DFT results

When the (112̄0) surface of ZnCdO₂ (No. 160) (5.0 Å thick layer) is calculated with PBE+D3(BJ), the EA is 4.28 eV.
We ran r2SCAN on ilmenite TiNiO₃ and found that its unit cell dimension a is 5.025 Å and its lattice parameter c is 13.73 Å. In experiments on it, a = 5.05, c = 13.85 Å (E2_2).
We ran rSCAN on a two-dimensional crystal of GaInSe₂ (No. 186) (3 monolayers) (remark: doubtful) and found that its EA is 4.27 eV.
We ran r2SCAN+rVV10 on a two-dimensional crystal of C (No. 69) (thickness 1 layer) and found that its E_vac − E_F is 4.28 eV. Experimentally, C (epitaxial graphene on buffer layer, P63/mmc) has a work function of 4.28 eV (monolayer, XPEEM photoemission threshold).
When the (100) surface of HfGeO₄ (No. 119) (3.8 Å thick layer) is calculated with PBEsol, the VBM depth below vacuum is 7.82 eV.
When the (112̄0) surface of LuYO₃ (No. 156) (3.6 Å thick layer) is calculated with HSE06@PBE, the EA is 1.72 eV.
When Mn substituting for Ga (site 1 of 2) in InGa2N3 (P63mc) (1 in 12) is calculated with PBE, the unit cell dimension a is 3.348 Å, the lattice parameter c is 16.33 Å, the ⟨d⟩ from the doped site to its 4 NNs is 2.004 Å and the ΔV_atom/V_atom is 0.243 %.
When N_O (4-fold site) in Nb₂LiNaO₆ (No. 146) (1 out of 24) is calculated with r2SCAN+D3(BJ), the energy of substitution is 5.34 eV.
When a two-dimensional crystal of Bi₂TeSe₂ (No. 12) (2 monolayers) is calculated with LDA, the calculated energy gap is 0.40 eV. As measured, bulk Bi2TeSe2 (alloy, R-3m) has a band gap of 0.25 eV (ARPES at 10-80 K).
We ran r2SCAN on the (010) surface of IrPdGe2 (Pmc21) (18.6 Å film) and found that its average nearest-neighbor distance ⟨d_NN⟩ is 2.464 Å, its separation of the film's two opposite outermost atomic planes is 17.50 Å and its minimum interatomic distance is 2.430 Å.
We ran LDA on the (110) surface of roquesite (InCuS₂) (7.8 Å thick layer) and found that its VBM depth below vacuum is 5.22 eV. Experimentally, InCuS2 (I-42d) has an ionisation energy of 5.05 eV.
We ran PBEsol on WIn₃Al₃O₁₂ (No. 146) and found that its E_form is -2.25 eV atom⁻¹.
When C_As in WC-type TaAs (+1.5% equibiaxial strain parallel to (0001), C doping level 5.56%) is calculated with PW91, the DOS within ~0.4 eV of E_F is 0.259 states/eV per atom.
We ran HSE06@PBE on the (112̄0) surface of BiLiO₃ (No. 167) (10.8 Å thick layer) and found that its EA is 7.46 eV.
We ran PBEsol on the (111) surface of cubic BaCl2 (Fm-3m) (12.8 Å film) and found that its γ_surf is 0.20 J m⁻².
We ran PBE+D4 on the (001) surface of rock-salt SrO (Fm-3m) (7.7 Å film) and found that its VBM depth below vacuum is 3.54 eV.
We ran PBE+D3 on β-AuSe and found that its DOS within ~0.4 eV of E_F is 0.187 states/eV per atom.
We ran PBEsol on Ti3Co3GeSi2 (P-6) and found that its DOS within ~0.4 eV of E_F is 0.733 states/eV per atom.
We ran LDA on V_Al⁰ in Al₃AuHf₂ (No. 166) (24-site supercell) and found that its DOS within ~0.4 eV of E_F is 0.771 states/eV per atom.
We ran HSE06@PBE on the (100) surface of In2AlN3 (Cmc21) (10.3 Å film) and found that its calculated minimum direct energy gap is 1.789 eV.
We ran LDA on the (010) surface of In₂Ga₂P₃Bi (No. 8) (8.2 Å thick layer) and found that its EA is 4.02 eV.
We ran PBEsol on the (10-10) surface of Zn6As3BrCl2 (P31m) (6.2 Å film) and found that its VBM depth below vacuum is 5.40 eV.
When Hg₃Cd₃S₃Te₂Se (No. 157) is calculated with r2SCAN, the average volume per atom is 29.3 Å³/atom.
When the (101) surface of BaMn2As2 (I4/mmm) (3.7 Å film) is calculated with PBE (remark: not the ground state), the DOS within ~0.2 eV of E_F is 0.778 states/eV per atom, the spin polarization near the Fermi level is -17.49 % and the maximum local spin moment is 3.021 μB.